| compound | symmetry | system | functional | calculated minimum direct band gap [eV] | experiment |
|---|---|---|---|---|---|
| AlInSc2N4 | P4mm | (001) biaxial strain, ε = +2.25% | r2SCAN meta-GGA | 0.820 | - |
| LaTlF4 | P4/mmm | - | RS-DDH | 6.714 | - |
| Cu2CdTiS2Se2 | Fmm2 | - | HSE06 hybrid DFT | 1.731 | - |
| SnHfGe2O8 | Pmmm | - | GW (G0W0 from PBEsol) | 3.169 | - |
| trigonal elemental selenium | P3121 | - | r2SCAN+D3(BJ) | 1.280 | smallest direct gap 1.95 eV (at an unstated temperature) |
| K4Sr4AsPBi2 | I4mm | - | HSEsol | 1.321 | - |
| Mg2GeO4 | Fd-3m | - | DD-r2SCANH | 6.833 | Mg2GeO4 (spinel, Fd-3m): optical gap 5.1 eV (film, spectroscopic ellipsometry) |
| aluminium nitride | Fm-3m | - | HSE12 | 7.768 | AlN (F-43m): smallest direct gap 5.93 eV (film, spectroscopic ellipsometry) |
| HgGa2S2Se2 | C2 | - | r2SCAN meta-GGA | 1.633 | - |
| PtCs2F4Cl2 | I4/mmm | uniaxial strain ε = +1% along [001] | r2SCAN meta-GGA | 2.387 | - |
| Zn6S3Se2Te | P31m | - | mBJ | 2.551 | - |
| La2GeMoO8 | I-4 | (001) biaxial strain, ε = +0.8% | HSE06 hybrid DFT | 4.060 | - |